First-principles data

Ta5W2 [R-3m]; DFT (PBEsol) (remark: without LO-TO splitting); highest optical phonon frequency at Γ: 186 cm-1
rhombohedral Y₅B (yttrium boride) [R3̄m, no. 166]; r2SCAN meta-GGA; V/N: 29.3 Å3/atom
hexagonal MoCu intermetallic [P6₃/mmc, no. 194]; PET-MAD-S 1.6 (machine-learned potential); formation energy per atom: 1.08 eV/atom
ZrTa3C4 [I4/mmm]; AM05; density of states N(E) averaged over approximately E_F ± 0.2 eV: 0.292 states/eV per atom
Ta2O5 [Pmmn], -2% biaxial strain in the (001) plane; TM; V/N: 13.6 Å3/atom; vs observed: unstrained Ta2O5 (Pmmm): volume 12.73 Å³/atom (diffraction)
K2BaO2 [P-3m1]; MACE-MPA-0 (machine-learned potential); Hill shear modulus: 15.73 GPa; E_Hill: 39.89 GPa; C11: 66.12 GPa; C12: 24.87 GPa; C13: 21.11 GPa; C33: 25.48 GPa
CaAgSi3 [I4mm]; PET-MAD-S 1.6 (machine-learned potential); formation energy per atom: -0.12 eV/atom
tetragonal MnPt₈ intermetallic [I4/mmm, no. 139], [100], [001] shear strain component = +6.75%; r2SCAN meta-GGA; total magnetic moment per atom: 0.57 μB per atom